DFT results

With PBEsol, we obtain for alpha-quartz-type ferric phosphate (-1.5% biaxial strain in the (11-20) plane) (remark: not the ground state; doubtful) a theoretical VBM–CBM gap of 1.1 eV.

With GW (G₀W₀@LDA), we obtain for orthorhombic BTO a theoretical VBM–CBM gap of 3.8 eV. When BaTiO3 (perovskite, P4mm) is measured, the band gap is 3.22 eV.

With LDA, we obtain for Al8Co3Ir5 in Amm2, no. 38 (-1% biaxial strain in the (100) plane) a theoretical VBM–CBM gap of 0.0 eV.

Calculations on moganite (silica) (+1% uniaxial strain along [001]) with HSE06@PBE yield a theoretical VBM–CBM gap of 7.7 eV. When unstrained SiO2 (hexagonal, P3121) is measured, the band gap is 8.9 eV (direct).

With PBE0, we obtain for sulvanite-type copper niobium sulfide a theoretical VBM–CBM gap of 3.4 eV.

With HSE06, we obtain for wurtzite indium phosphide in P6_3mc, no. 186 a theoretical VBM–CBM gap of 1.1 eV. In the lab, InP (P63mc) shows a band gap of 1.42 eV (nanostructure, 300 K, photoluminescence).

With MS2, we obtain for ordered ScGa0.5Al0.5O3 in R3, no. 146 (-1.5% biaxial strain in the (0001) plane) a theoretical VBM–CBM gap of 4.9 eV.

With PBEsol, we obtain for HfSiC2 in P63mc a theoretical VBM–CBM gap of 1.1 eV.

With r2SCAN, we obtain for AsHSr2 in P4/mmm, no. 123 (-3% biaxial strain in the (001) plane) a theoretical VBM–CBM gap of 0.0 eV.

With RPBE, we obtain for AlGa2P3 in Cm, no. 8 a theoretical VBM–CBM gap of 1.6 eV.

With HSE06, we obtain for MnS2Zn in Cm, no. 8 (+2% biaxial strain in the (010) plane) a theoretical VBM–CBM gap of 3.1 eV.

With PBEsol, we obtain for LaSc2S4Br in P4/mmm (+4.5% shear strain between [001] and [100]) a theoretical VBM–CBM gap of 0.7 eV.

With HSE06, we obtain for TlTiOSe in Pmm2 a theoretical VBM–CBM gap of 0.0 eV.

With HSE06@PBE, we obtain for yttrium orthoaluminate (YAlO3) in Cc, no. 9 a theoretical VBM–CBM gap of 5.3 eV.

Calculations on ordered Si0.5Sn0.5 in P-6m2, no. 187 with GW (G₀W₀@PBE) yield a theoretical VBM–CBM gap of 0.5 eV.

Calculations on a sheet of ZrSSe with HSEsol yield a theoretical VBM–CBM gap of 1.3 eV.

With PBE+D3(BJ), we obtain for ordered GaTe0.25Se0.25S0.5 in P3m1, no. 156 a theoretical VBM–CBM gap of 0.4 eV.

With WC, we obtain for Fe2Pt3 in I4/mmm, no. 139 a theoretical VBM–CBM gap of 0.0 eV.

Calculations on MoN2V in P-3m1, no. 164 (+1% uniaxial strain along [0001]) with PBEsol yield a theoretical VBM–CBM gap of 0.0 eV.

With r²SCAN+rVV10, we obtain for BiO6Pb2Ta in Pmm2, no. 25 (at 1.5 GPa) a theoretical VBM–CBM gap of 1.4 eV.

With PBE, we obtain for ordered Hf0.5Ti0.5Si0.5Ge0.5 in Pm, no. 6 a theoretical VBM–CBM gap of 0.0 eV.

With PBEsol, we obtain for IrSi4V2Zr in Pm, no. 6 a theoretical VBM–CBM gap of 0.0 eV.

Calculations on O2SnZn in Pm, no. 6 (at 6 GPa) with r²SCAN+D3(BJ) yield a theoretical VBM–CBM gap of 0.0 eV.

With HSE06@PBE, we obtain for ordered Cd0.5Mg0.5S in P-6m2, no. 187 a theoretical VBM–CBM gap of 2.1 eV.

With LDA (VWN), we obtain for Ge2PdPt in Pmn2_1, no. 31 a theoretical VBM–CBM gap of 0.0 eV.

With r²SCAN+D3(BJ), we obtain for CdIn2SiO6 in P-6m2 a theoretical VBM–CBM gap of 0.0 eV.

Calculations on Ca3MnO4 in C2/m, no. 12 (-0.5% biaxial strain in the (010) plane) with LDA+U yield a theoretical VBM–CBM gap of 2.4 eV.

Calculations on AlIn2P3 in P3m1, no. 156 with GW (G₀W₀@PBE) yield a theoretical VBM–CBM gap of 1.9 eV.

With r2SCAN, we obtain for FeVO3 in R3c (-3% biaxial strain in the (0001) plane) a theoretical VBM–CBM gap of 0.0 eV.

Calculations on AsCCsY2 in P4mm, no. 99 (-0.5% biaxial strain in the (001) plane) with revTPSS yield a theoretical VBM–CBM gap of 0.4 eV.

Calculations on In2N3Y in Immm, no. 71 with LDA yield a theoretical VBM–CBM gap of 0.3 eV.

Calculations on ordered Si0.5Ge0.5 in P-3m1, no. 164 with GFN1-xTB (tight binding) yield a theoretical VBM–CBM gap of 0.2 eV. In the lab, Si0.5Ge0.5 (alloy, amorphous) shows an optical gap of 1.45 eV (film, hydrogenated a-Si,Ge:H, about 50 at.% Ge, glow discharge, Tauc plot).